DFT results

## Mo3W5 [Cmmm, orthorhombic]
DFT-r2SCAN results
calculated energy band gap: 0.0 eV

## La2Ir2Ni [Immm, orthorhombic], under biaxial strain of +1.5% in the (001) plane
PET-OMat-S (machine-learned potential) results
E_strain: 5.740 meV atom⁻¹
direction-averaged in-plane stress σip (positive for tension): 2.786 GPa

## BaP2O6 [P-31m, trigonal]
DFT-r2SCAN results
me*: 0.63 mₑ

## In3AlSe6 [R3, rhombohedral], under biaxial strain of -0.75% in the (0001) plane
DFT-PBEsol results
density of states N(E) averaged over approximately EF ± 0.2 eV: 0.109 states/eV per atom
E_strain: 1.119 meV atom⁻¹
direction-averaged in-plane stress σip (positive for tension): -1.002 GPa

## MoNiGa [Imma, orthorhombic]
PET-OMat-S (machine-learned potential) results
minimum optical phonon frequency ω_min at the Γ point (imaginary modes negative): 85.26 cm-1

## Pt4Pd4MgCd [C2/m, monoclinic]
DFT (LDA) results
remark: doubtful: it includes the strain energy of another functional's geometry
formation enthalpy: -0.3 eV atom⁻¹

## Mg2Zn2SSe3 [P3m1, trigonal]
DFT-PBEsol results
minimum optical phonon frequency ω_min at the Γ point (imaginary modes negative): 38.54 cm-1

## Sb2GaN2As [P3m1, trigonal]
PET-OMat-S (machine-learned potential) results
arithmetic mean of the Voigt and Reuss shear moduli: 16.01 GPa
isotropic Young's modulus in the Voigt–Reuss–Hill (VRH) scheme: 44.44 GPa
C11: 107.2 GPa
C12: 95.44 GPa
C13: 32.53 GPa
C33: 86.86 GPa

## Cs2RbRhCl6 [Fm-3m, cubic]
TASK results
calculated energy band gap: 2.3 eV

## Hf3TaN [Pm-3m]
DFT-HSE06 results
minimum optical phonon frequency ω_min at the Γ point (imaginary modes negative): 109.2 cm-1

## BaO4Br2 [Ccce, orthorhombic]
DFT-r2SCAN results
length of lattice vector a: 6.411 Å
unit cell dimension b: 13.46 Å
unit cell dimension c: 6.276 Å
crystal density: 4.430 g/cc
average nearest-neighbor distance: 1.878 Å
average distance between Br and its 2 nearest neighbours: 1.729 Å

## chalcopyrite AgGaS2 [I-42d], -1.5% biaxial strain in the (110) plane
DFT-r2SCAN results
remark: without LO-TO splitting
highest-frequency Γ mode without LO–TO splitting: 370 cm-1
expt.: unstrained AgGaS2 (I-42d): highest zone-centre phonon 368.3 cm⁻¹ (E(TO) mode)

## Al5N2As2Sb [R3m], on the lattice of Ga5N2As2Sb
DFT-HSE06 results
calculated energy band gap: 0.0 eV

## TiAl7 [P2/m]
PET-OMAD-S (machine-learned potential) results
minimum optical phonon frequency ω_min at the Γ point (imaginary modes negative): 105.9 cm-1

## In2GeS [R-3m, rhombohedral]
DFT-HSE06 results
volume: 23 Å^3/atom

## MgZn2Se2Te [Imm2]
DFT-PBEsol results
formation enthalpy: -0.7 eV atom⁻¹

## Sr2PtTeO6 [C2/m, monoclinic]
DFT (LDA) results
harmonic mean of the directional hole effective masses: 2.941 mₑ

## Ti2NbTe2 [I4/mmm, tetragonal]
r²SCAN+D3(BJ) results
C33: 64.20 GPa
C44: 21.29 GPa
νH: 0.242

## CdPbSeTe [P3m1]
rVV10 results
remark: without LO-TO splitting
highest-frequency Γ mode without LO–TO splitting: 160 cm-1

## Sc6O [P-31m, trigonal], at 0.5 GPa
DFT-r2SCAN results
density of states N(E) averaged over approximately EF ± 0.2 eV: 1.429 states/eV per atom

## HfPd6In [P4/mmm, tetragonal]
DFT-HSE06 results
volume: 16 Å^3/atom

## MgZn3Si2O8 [Cm, monoclinic]
DFT-HSE06 results
remark: doubtful: the cell and its end members may not have kept one structure
alloy formation enthalpy from the Cmc21 parent compounds Mg2SiO4 and Zn2SiO4: 1.083 meV atom⁻¹

## NbV2B6 [P6/mmm, hexagonal]
DFT-PBEsol results
C33: 489.1 GPa
C44: 232.8 GPa
νH: 0.184
longitudinal wave speed cL in a polycrystal: 10.27 km s⁻¹
polycrystalline shear wave velocity: 6.389 km s⁻¹
θD from the mean sound velocity: 1040 K

## Cu2Sb-type MnAlGe, ε_biax = +2% in the (110) plane, all other strains zero
DFT-r2SCAN results
minimum optical phonon frequency ω_min at the Γ point (imaginary modes negative): 116.3 cm-1